Simulation summary

| formula | space group | case | method | remark | maximum zone-center phonon frequency (no LO-TO splitting) [cm^-1] | measured |
|---|---|---|---|---|---|---|
| In$_2$GaAs$_3$ | I-4m2 | on the lattice of In2GaSb3 | PET-OMat-S (machine-learned potential) | without LO-TO splitting | 177 | - |
| w-boron nitride | P6$_3$mc | - | GGA-PBE | without LO-TO splitting | 1111 | BN (hexagonal, AA' stacking, P63/mmc): highest zone-centre phonon = 1366 cm⁻¹ (Raman spectroscopy) |
| MgSnS$_2$ | P4mm | - | LDA | doubtful; without LO-TO splitting | 369 | - |
| Ti$_3$HfCN$_3$ | R3m | - | PET-MAD-S 1.6 (machine-learned potential) | without LO-TO splitting | 609 | - |
| Mg$_2$Zn$_2$Se$_3$Te | P3m1 | - | GGA-PBE | without LO-TO splitting | 317 | - |
| NiCuAl$_2$ | P4/mmm | +1% biaxial strain in the (100) plane | r²SCAN | without LO-TO splitting | 351 | - |
| MgCuH$_3$F | Amm2 | - | GGA-PBEsol | without LO-TO splitting | 1430 | - |
| Ti$_2$CS$_2$ | I4/mmm | - | r²SCAN+rVV10 | without LO-TO splitting | 569 | - |
| GaSe | - | sheet | PET-MAD-S 1.6 (machine-learned potential) | without LO-TO splitting | 300 | - |
| Ni2InSb | Fm-3m | - | MACE-MPA-0 (machine-learned potential) | without LO-TO splitting | 141 | - |
| BiSbSeTe$_2$ | - | atomically thin sheet, +1% biaxial strain in its plane | PET-MAD-S 1.6 (machine-learned potential) | without LO-TO splitting | 187 | - |
| Sc$_2$YN$_3$ | I4/mmm | - | GGA-PBEsol | without LO-TO splitting | 587 | - |
| ordered Ba0.5Sr0.5HfO3 | R3m, No. 160 | - | MACE-MPA-0 (machine-learned potential) | doubtful; without LO-TO splitting | 794 | - |
| MgHgZnS$_3$ | P3m1 | - | MACE-MPA-0 (machine-learned potential) | without LO-TO splitting | 345 | - |
| AgCu2Co2 | R3m | - | PET-OMat-S (machine-learned potential) | without LO-TO splitting | 256 | - |
| HfO2 | P42/nmc | -3% biaxial strain in the (001) plane, other dimensions held | GGA-PBE | doubtful; without LO-TO splitting | 724 | unstrained HfO2 (P21/c): highest zone-centre phonon = 773 cm⁻¹ (Raman scattering) |